Calculated properties

With GGA-PBEsol, we obtain for Ta6CrOsRu4 in Immm (at 3 GPa) a cell volume per atom of 15.1 Å³ per atom.

Calculations on tetragonal AgHBr2 in I4/mcm with HSE yield a cell volume per atom of 21.3 Å³ per atom.

Calculations on monoclinic As3AuO6 in C2/m (external pressure of 2 GPa) with r²SCAN yield a cell volume per atom of 13.6 Å³ per atom.

With r²SCAN, we obtain for tetragonal W3Pt2Ni in P4/mmm a cell volume per atom of 14.5 Å³ per atom.

Calculations on hexagonal NaNbS2 in P-6m2 (ε_biax = -1% in the (0001) plane) with r²SCAN yield a cell volume per atom of 17.7 Å³ per atom. In the lab, unstrained NaNbS2 (P63/mmc) shows a volume of 17.81 Å³/atom (diffraction).

Calculations on tetragonal Hf2Ti2MoIr3 in I-4m2 (ε_biax = +0.5% in the (001) plane) with PET-MAD-S 1.6 (machine-learned potential) yield a cell volume per atom of 16.4 Å³ per atom.

Calculations on Sn2Si5C4Ge3 in R3m (at 1 GPa) with rev-vdW-DF2 yield a cell volume per atom of 16.4 Å³ per atom.

Calculations on Sn4Ge3Si3 in Imm2 (-4.5% biaxial strain in the (001) plane) with MS2 yield a cell volume per atom of 25.0 Å³ per atom.

Calculations on orthorhombic AlB4N3P2 in Fmm2 with GFN1-xTB (tight binding) yield a cell volume per atom of 13.6 Å³ per atom.

Calculations on Rh2Co3PtAl2 in Pmmm with HSE yield a cell volume per atom of 13.4 Å³ per atom.

With OFR2, we obtain for tetragonal NbMnPd6 in P4/mmm (external pressure of 10 GPa) a cell volume per atom of 14.1 Å³ per atom.

With SevenNet-0 (machine-learned potential), we obtain for natrochalcite-type RbH3Cu2S2O10 (remark: not the ground state) a cell volume per atom of 11.8 Å³ per atom.

Calculations on PdAlSn in P4mm (at 4 GPa) with PET-MAD-S 1.6 (machine-learned potential) yield a cell volume per atom of 17.3 Å³ per atom.

Calculations on orthorhombic ZnSiO3 in Ibam (uniaxial strain ∥ [001]: -1%) with MS1 yield a cell volume per atom of 14.1 Å³ per atom. Experiment gives unstrained ZnSiO3 (C2/c) a volume of 11.05 Å³/atom (diffraction).

With PET-OMAD-S+D3(BJ) (machine-learned potential), we obtain for Ga2Al4P5As in Cm (+1% biaxial strain in the (001) plane) a cell volume per atom of 20.4 Å³ per atom.

Calculations on orthorhombic Co3AgCu3 in Imm2 with PET-OMat-S (machine-learned potential) yield a cell volume per atom of 12.3 Å³ per atom.

Calculations on tetragonal Fe4Ni3 in I4/mmm (uniaxial strain ∥ [001]: -3.6%) with EAM (force field) (remark: doubtful: it relaxed to a cell whose proportions differ from the given one's by over 8%) yield a cell volume per atom of 10.8 Å³ per atom.

With SevenNet-l3i5 (machine-learned potential), we obtain for orthorhombic KNaNb2O6 in Amm2 a cell volume per atom of 13.4 Å³ per atom.

With r²SCAN, we obtain for monoclinic Cd2MgZn3S6 in Pm a cell volume per atom of 21.9 Å³ per atom.

Calculations on triclinic C6H11NSe5 in P1 (external pressure of 2 GPa) with CHGNet 0.3.0+D3(BJ) (machine-learned potential) yield a cell volume per atom of 10.7 Å³ per atom.

Calculations on orthorhombic Zr3Pt4Ge4 in Immm with PET-OMat-S (machine-learned potential) yield a cell volume per atom of 17.5 Å³ per atom.

With r²SCAN, we obtain for monoclinic In4GaAlN3As3 in Cm (external pressure of 5 GPa) a cell volume per atom of 18.6 Å³ per atom.

Calculations on trigonal ZrTaGaC in P-3m1 (ordered P-3m1 structure with 17% unlike-atom pairs) with GGA-PBEsol yield a cell volume per atom of 15.2 Å³ per atom.

With r²SCAN, we obtain for Ni7Ge3Si in P-6m2 a cell volume per atom of 11.8 Å³ per atom.